DFT results

LaCo4B (space group #191), (10-11) surface by DFT (r2SCAN) => vacuum work function 3.29 eV
YBi(PO4)2 (space group I-4m2) by DFT (r2SCAN) => incompressibility 138 GPa
RhCu8 (space group #139), (100) surface by DFT (r2SCAN) => vacuum work function 4.56 eV
MAX-phase niobium germanium carbide by DFT (r2SCAN) => average volume per atom 14.3 Å³/atom
hydrated lime-II, (11-1) surface by r2SCAN+rVV10 => surface energy 0.62 J/m2 [lab value: Ca(OH)2 (P-3m1): mean surface energy 1.18 J/m² (heat of solution)]
MoNiSi (space group #62) by the RPA on a reaction (on r2SCAN's orbitals) => energy released on reaction with solid S (RPA) 1.24 eV per S atom
(HI)(I2) (space group #2) by r2SCAN+rVV10 => magnetization M 0.00 μB/atom
BaPd3P2 (space group C2/m) by DFT (r2SCAN) => ΔEf -0.78 eV per atom
YBCO-124 (Ba2YCu4O8) by DFT (r2SCAN) => incompressibility 119 GPa [lab value: bulk modulus 106 GPa (Birch equation fit to low-pressure data, with B'=39, neutron diffraction under pressure)]
HgPdTeO6 (space group #163), temperature: 300 by Boltzmann equation in PET-MAD, on a structure that the potential relaxed and DFT didn't => relative weight of the Wigner coherence term in κ_lat at 300 K (BTE with an ML interatomic potential) 5.00 %, relative weight of the four-phonon channel in the scattering of phonons that carry heat, from MLIP-based Boltzmann transport at 300 K 7.0 %, mean free path above which phonons carry half of the heat at 300 K (Boltzmann transport, machine-learned potential) 14.2 nm, a-axis lattice thermal conductivity at 300 K (BTE, machine-learned potential) 5.98 W/mK, lattice thermal conductivity κb at 300 K from BTE calculations with an ML potential 5.98 W/mK, c-axis lattice thermal conductivity at 300 K from the Boltzmann transport equation with a machine-learned potential 2.76 W/mK
laihunite (Fe3Si2O8), transition: Néel by HSE06 fit to orders => mean-field T_N from exchange constants fitted to magnetic orderings in HSE06 258 K, paramagnetic Curie temperature θp by energy-mapping analysis with HSE06 -314 K, magnon band width W_mag (HSE06 fit to spin configurations) 31 meV, magnon velocity from HSE06 energy mapping 8.2 km/s
Zr6PdZn (space group #200) by the RPA on the bulk modulus (on r2SCAN's orbitals) => bulk modulus K calculated within the RPA 110.2 GPa
Mg3TeSe2 (space group #9) by derived from diffusion Monte Carlo on cohesion (with LDA's fixed nodes) and from the RPA on formation and cohesion (on r2SCAN's orbitals) => RPA underbinding in the cohesive energy 0.22 eV per atom
Ga2Se5 (space group #5), (20-1) surface by DFT (r2SCAN) => surface energy 0.04 J/m2
CaZn2N2 (space group #164) by r2SCANh => calculated direct gap Eg^dir 1.81 eV, mass per unit volume 5.41 g/cm3, energy above the lowest-energy combination of other phases -101 meV atom⁻¹ [lab value: band gap 1.9 eV (crystalline CaZn2N2, powder, 300 K, optical absorption)]
Cu4ZnAl (space group #156) by DFT (r2SCAN) => mass per unit volume 7.84 g/cm3, energy above the lowest-energy combination of other phases 24 meV atom⁻¹, cohesive energy 3.59 eV per atom, electronic density of states at the Fermi level N(EF) 0.26 per eV per atom